{"compound": "Cu2CoSnSe4", "space_group": "C2", "method": "DFT (PBEsol)", "E_f [eV/atom]": -0.07}
{"compound": "ordered AgCl₀.₂₅I₀.₇₅", "space_group": "P3m1", "method": "PET-MAD-S 1.6+D3(BJ) (machine-learned potential)", "bulk modulus B_0 [GPa]": 20}
{"compound": "N₈Si₃Zr₃", "space_group": "C2", "method": "GLLB-SC", "effective mass of electrons [m0]": 0.77}
{"compound": "ordered SnCdS₀.₅Se₁.₅", "space_group": "Pm", "system": "external pressure of 2 GPa", "method": "DFT-LDA", "DOS near E_F (about ±0.2 eV) [states/eV per atom]": 0.146}
{"compound": "ordered CoGe₀.₅Si₀.₅", "space_group": "P2₁/m", "method": "DFT-LDA", "remark": "doubtful: it includes the strain energy of another functional's geometry", "E_f [eV/atom]": -0.45}
{"compound": "ordered KTa₀.₅Nb₀.₅O₃", "space_group": "Fm3̄m", "method": "DFT (PBE)", "remark": "doubtful", "directional harmonic mean hole mass ⟨1/m_h*⟩⁻¹ [m0]": 1.524}
{"compound": "CaCu₂O₂", "space_group": "I4₁/amd", "system": "+2% (001) biaxial strain", "method": "DFT (PBEsol)", "calculated direct gap E_g,dir [eV]": 1.507}
{"compound": "W2Mo", "space_group": "P-3m1", "system": "+1.5% biaxial strain in the (0001) plane, other dimensions held", "method": "SCAN", "DOS near E_F (about ±0.2 eV) [states/eV per atom]": 0.455, "mean Fermi speed [10⁵ m/s]": 8.242}
{"compound": "Mg₂Sb", "space_group": "Fm3̄m", "method": "revPBE+D3(BJ)", "volume [Å^3/atom]": 25.4}
{"compound": "Fe₄Pd", "space_group": "I4/mmm", "system": "constrained to the Fe₄Ni lattice", "method": "DFT (PBEsol)", "net magnetic moment μ [μB per atom]": 1.98}
{"compound": "CoMo", "space_group": "Pm3̄m", "system": "constrained to the WMo lattice", "method": "DFT (PBEsol)", "avg. NN distance r_NN [Å]": 2.719, "avg. NN distance at the Co site (8 neighbors) [Å]": 2.719}
{"compound": "Fe2CoNi", "space_group": "P4/mmm", "system": "-2.25% uniaxial strain along [100]", "method": "DFT (PBE)", "remark": "doubtful: it includes the strain energy of another functional's geometry", "E_strain [meV per atom]": 8.104}
{"compound": "MoP₂", "space_group": "C2/m", "system": "uniaxial [010] strain of +2%", "method": "DFT (r2SCAN)", "DOS near E_F (about ±0.2 eV) [states/eV per atom]": 0.245}
{"compound": "C₂SiTi", "space_group": "P6₃mc", "system": "external pressure of 4 GPa", "method": "CHGNet 0.3.0 (machine-learned potential)", "volume [Å^3/atom]": 11.3}
{"compound": "O₃SiZn", "space_group": "Cm", "system": "uniaxial [001] strain of -1%", "method": "PBE+D3", "calculated electronic band gap [eV]": 1.07}
{"compound": "Al₂C₂Ti₃V", "space_group": "P3m1", "system": "+1% (0001) biaxial strain", "method": "DFT (PBEsol)", "calculated electronic band gap [eV]": 0.00}
{"compound": "Ag", "method": "CHGNet 0.3.0 (machine-learned potential)", "speed of sound (longitudinal, polycrystalline) [km/s]": 3.109, "speed of sound (shear waves, polycrystal) [km/s]": 1.300, "Debye characteristic temperature from elastic data [K]": 167.2, "measured": "longitudinal speed of sound 3.6 km/s (isotropic), transverse speed of sound 1.59 km/s (293 K, isotropic solid), Debye temperature 215 K (fcc, 298 K)"}
{"compound": "ordered Sn₀.₂Si₀.₈C", "space_group": "P3m1", "system": "-3.6% (0001) biaxial strain", "method": "DFT (r2SCAN)", "remark": "without LO-TO splitting", "highest phonon wavenumber at q = 0 (without LO–TO splitting) [1/cm]": 977}
{"compound": "ZrSnS4", "space_group": "P2/m", "method": "DFT-LDA", "remark": "doubtful", "Hill-averaged shear modulus G_H [GPa]": 25.47, "Hill-averaged Young's modulus [GPa]": 64.20, "ν_H": 0.261}
{"compound": "SnSiO4", "space_group": "Pc", "system": "+3% uniaxial strain along [010], other dimensions held", "method": "DFT (PBEsol)", "directional harmonic mean hole mass ⟨1/m_h*⟩⁻¹ [m0]": 4.996, "E_strain [meV per atom]": 0.758, "longitudinal stress in uniaxial tension (+) or compression (−) [GPa]": 0.826}
{"compound": "ordered K₀.₅Na₀.₅HO", "space_group": "Pm", "method": "DFT (PBEsol)", "crystal density [g/cc]": 2.018, "avg. NN distance r_NN [Å]": 1.461, "unit cell dimension a [Å]": 3.879, "b [Å]": 3.837, "lattice parameter c [Å]": 5.528, "lattice parameter β (conventional cell) [°]": 106.0}
{"compound": "Li₂O₃Ti", "space_group": "C2/m", "system": "C2/m ordering, 50% unlike pairs", "method": "DFT (PBE)", "volume [Å^3/atom]": 9.0, "measured": "Li2O3Ti (C2/c): volume 8.86 Å³/atom (diffraction)"}
{"compound": "InScSe₃", "space_group": "P3m1", "method": "r2SCAN+D3(BJ)", "E_f [eV/atom]": -1.14}
{"compound": "NaSbO3", "space_group": "Pm-3m", "method": "DFT (r2SCAN)", "ν_H": 0.228, "speed of sound (longitudinal, polycrystalline) [km/s]": 7.961, "speed of sound (shear waves, polycrystal) [km/s]": 4.727, "Debye characteristic temperature from elastic data [K]": 683.2}